First-principles data

formula & space group & case & theory & remark & result & measured \\
\hline
cubic Hf3N4 & I-43d & -1.5% uniaxial strain along [110] & hybrid DFT (HSE06) & - & calculated minimum direct band gap 1.917 eV; strain energy Es 2.658 meV/atom; uniaxial stress (tension positive) -5.461 GPa & unstrained Hf3N4 (I-43d): band gap 2.05 eV (soft X-ray absorption and emission spectroscopy) \\
Al2 Ir1 Pt1 & P4/mmm, #123 & - & optB88-vdW & - & Debye temperature from elastic constants 359.8 K & - \\
FrAg3S2 & P-3m1 & - & PET-MAD-S 1.6 (machine-learned potential) & doubtful: it relaxed to a cell whose proportions differ from the given one's by over 8% & GH 8.51 GPa; E_VRH 21.41 GPa; elastic stiffness constant C11 27.87 GPa; elastic stiffness constant C12 10.18 GPa; elastic stiffness constant C13 10.10 GPa; elastic stiffness constant C33 18.50 GPa & - \\
ordered Sc₀.₇₅Ga₀.₂₅N & Pmmm, #47 & +2.4% biaxial strain parallel to (010), zero out-of-plane strain & DFT (r2SCAN) & - & mean nearest-neighbour (NN) spacing 2.241 Å; shortest Sc–X distance (X in the first shell) 2.243 Å; longest Sc–X distance (X = first-shell neighbor) 2.300 Å & - \\
rock salt NaCl & - & - & DFT (LDA) & without LO-TO splitting & top zone-centre optical mode 189 cm⁻¹ & NaCl (Fm-3m): highest zone-centre phonon 164 cm⁻¹ (film, far-infrared transmission) \\
Al1 Nb3 Sn1 V3 & R3, #146 & - & DFT (r2SCAN) & - & formation energy per atom -0.14 eV per atom & - \\
Ta₃AlC₂ MAX phase & - & +1.5% [1-100] uniaxial strain & PET-OMAD-S (machine-learned potential) & without LO-TO splitting & top zone-centre optical mode 654 cm⁻¹ & - \\
La1 Nb2 Ru3 & P4/mmm, #123 & - & DFT (PBEsol) & - & cell volume per atom 17.5 Å³ per atom & - \\
Au4 In3 Zn1 & P4/mmm, #123 & at the lattice parameters of Mg₃Au₄Zn & DFT (r2SCAN) & - & density of states within about 0.2 eV of the Fermi energy 0.307 states/eV per atom & - \\
Co1 Ru1 Y4 & I422, #97 & - & HSE03 & - & cell volume per atom 23.9 Å³ per atom & - \\
Pb2CdSn2S5 & R-3m & - & DFT (PBEsol) & - & formation energy per atom -0.51 eV per atom & - \\
M'-type gadolinium tantalate & - & +2% biaxial strain parallel to (001), zero out-of-plane strain & DFT (PBEsol) & - & frequency of the lowest Γ-point optical mode (negative values denote imaginary frequencies) 92.43 cm⁻¹ & - \\